Calculated properties

compound & symmetry & case & functional & remark & result & experimental value \\
\hline
Fe1 Ta3 Zr2 & R$\bar{3}$m & - & GGA-PBEsol & - & density of states within about 0.4 eV of the Fermi energy 0.849 states/eV per atom & - \\
CsKCdSn & Amm2 & neutral Cs vacancy, 32-atom cell, from the pure elements & PBEsol+D3 & doubtful: it includes the strain energy of another functional's geometry & energy of formation 1.97 eV & - \\
Hf1 Se8 Ta1 Zr2 & C2/m & neutral zirconium self-interstitial, 24-atom cell & r²SCAN+D3(BJ) & - & density of states within about 0.4 eV of the Fermi energy 0.341 states/eV per atom & - \\
(111) B1 Pd6 Zn2 surface & Fm$\bar{3}$m & 4.6 Å film & r²SCAN+D3(BJ)-ATM & - & work function 4.98 eV & - \\
CdSnAt4 & P21/m & - & rVV10 & - & volume per atom 41.7 Å³/atom & - \\
Bi1 In2 La1 Se4 & P2/m & - & r²SCAN & - & unit-cell parameter a 7.487 Å; cell parameter along the b axis 4.327 Å; c 7.964 Å & - \\
(110) Cu1 Ga1 Se3 Zr1 surface & Cmcm & 10.8 Å film & MS1 & - & conduction band minimum below the vacuum level 4.09 eV & - \\
PtS & P42/m & Zn substituting for Pt (site 3 of 3), 1 in 16 & HSE & - & calculated largest eigenvalue gap in the neighborhood of the Fermi level 1.363 eV; calculated gap between the highest occupied and lowest unoccupied levels 1.363 eV & undoped PtS (P42/mmc): optical gap = 1.4 eV (at an unstated temperature, by diffuse reflectance) \\
(10$\bar{1}$0) In1 Pd1 U1 surface & P$\bar{6}$2m & 6.2 Å film & r²SCAN & - & density of states within about 0.2 eV of the Fermi energy 0.822 states/eV per atom; spin polarization near the Fermi level 30.46 %; largest local magnetic moment (spin contribution) 2.884 μB & - \\
Y4PdZn2Al & - & (10-10) film, about 7 Å thick ({211} on the underlying cubic axes) & r²SCAN & - & density of states within about 0.2 eV of the Fermi energy 0.809 states/eV per atom & - \\
Cu4 Hf1 Se6 Zr1 & Pm & - & r²SCAN+D3(BJ) & - & mean interatomic distance between hafnium and its 10 nearest neighbouring atoms 2.783 Å; mean interatomic distance between zirconium and its 10 nearest neighbouring atoms 2.803 Å & - \\
Bi1 I1 Mg1 Sr1 & R$\bar{3}$m & - & rVV10 & - & volume per atom 37.5 Å³/atom & - \\